Compound & Symmetry & Case & Method & Remark & Result & experiment \\
\hline
Zr3Ni4Si3Ge & Imm2 & -3% biaxial strain in the (001) plane, other dimensions held & r2SCAN meta-GGA & - & mean distance to the closest neighbouring atom 2.399 Å; smallest first-neighbour distance of germanium 2.341 Å; longest Ge–neighbour distance in the first coordination sphere 2.757 Å & - \\
tetragonal barium lanthanum iron sulfide BaLa2FeS5 & I4/mcm, #140 & spins ferromagnetic & revM06 & - & calculated band gap 3.47 eV & - \\
orthorhombic lanthanum cadmium germanide La2Cd2Ge & Cmcm, #63 & - & r2SCAN meta-GGA & - & V/N 28.4 Å3/atom & - \\
rhombohedral intermetallic Ta2W3 & R-3m, #166 & -1.5% uniaxial strain along [0001] & vdW-DF-cx & - & mean density of states in a window of roughly ±0.2 eV centred on E_F 0.505 states/eV per atom; strain energy E_s 3.425 meV atom⁻¹; uniaxial stress (+ tensile, − compressive) -4.617 GPa & - \\
24R-silicon carbide & R3m, #160 & - & GGA-PBEsol & - & V/N 10.4 Å3/atom & volume 10.37 Å³/atom (24-layer polytype, diffraction) \\
monoclinic AuK2Rb2Br2Cl & P2/m, #10 & - & DD-RSH-CAM & - & calculated direct band gap 4.994 eV & - \\
tetragonal intermetallic Sc4ZrAg & P4/mmm, #123 & +2.4% biaxial strain in the (001) plane & HSE06 hybrid DFT & - & calculated band gap 0.00 eV & - \\
SiGe9 & I-4m2 & - & GGA-PBEsol & - & calculated direct band gap 0.255 eV & - \\
rhombohedral RbCN & R3m, #160 & - & HSE12 & - & calculated band gap 7.14 eV & - \\
rhombohedral uranium cadmium oxide UCdO4 & R-3m, #166 & - & r2SCAN meta-GGA & - & calculated band gap 2.26 eV & - \\
Ag2MnSeO6 & R3 & spins parallel & r2SCAN meta-GGA & - & magnetic moment 0.30 Bohr magnetons per atom & - \\
trigonal Cd2CaAsSb & P3m1, #156 & - & DFT-LDA & doubtful: it includes the strain energy of another functional's geometry & formation energy per atom -0.52 eV per atom & - \\
trigonal Sc2Mg2S3Te2 & P-3m1, #164 & - & rSCAN & - & calculated band gap 1.91 eV & - \\
monoclinic scandium gallium aluminum nitride Sc3GaAl4N8 & Cm, #8 & +2% biaxial strain in the (010) plane & HSE06 hybrid DFT & - & V/N 12.2 Å3/atom & - \\
tetragonal intermetallic VRh2 & I4/mmm, #139 & on the lattice of CrRh2 & MACE-MPA-0 (machine-learned potential) & - & Voigt–Reuss–Hill shear modulus 105.8 GPa; Hill Young's modulus E_H 277.9 GPa; elastic stiffness coefficient c11 437.7 GPa; elastic stiffness coefficient c12 122.6 GPa; elastic stiffness coefficient c13 181.3 GPa; elastic stiffness coefficient c33 388.8 GPa & - \\
tetragonal silver copper fluoride AgCu2F4 & P-42m, #111 & at 1 GPa & GGA-PBEsol & - & mean density of states in a window of roughly ±0.2 eV centred on E_F 0.752 states/eV per atom; spin polarisation of the electronic states near the Fermi level -98.47 %; highest spin moment of any atom 0.404 μB & - \\
trigonal Cu2CaAsSb & P3m1, #156 & - & DFT-LDA & - & mean density of states in a window of roughly ±0.2 eV centred on E_F 0.439 states/eV per atom & - \\
trigonal silver aluminum disulfide (AgAlS2) & P3m1, #156 & +0.5% uniaxial strain along [11-20] & r2SCAN meta-GGA & - & calculated band gap 2.33 eV & unstrained AgAlS2 (I-42d): band gap 3.19 eV (single crystal, 300 K, thermoreflectance) \\
Ta4Ir5P5 & I-4 & at 2 GPa & GLLB-SC & - & calculated band gap 1.59 eV & - \\
orthorhombic potassium magnesium iodide K2MgI4 & Cmmm, #65 & - & PET-OMAD-S+D3(BJ) (machine-learned potential) & - & bulk modulus B_0 13 GPa & - \\
cubic silver thallium zirconium sulfide Ag3TlZrS4 & P-43m, #215 & - & BEEF-vdW & - & V/N 29.0 Å3/atom & - \\
cubic krypton (Kr) & Fm-3m, #225 & - & PET-OMAD-S+D3(BJ) (machine-learned potential) & - & energy relative to hcp 1.57 meV atom⁻¹ & - \\
CaZnCdWO6 & R3 & - & DFT-LDA & - & V/N 12.0 Å3/atom & - \\
YNbSe4 & I41/a & at 6 GPa & r2SCAN meta-GGA & - & calculated band gap 0.57 eV & - \\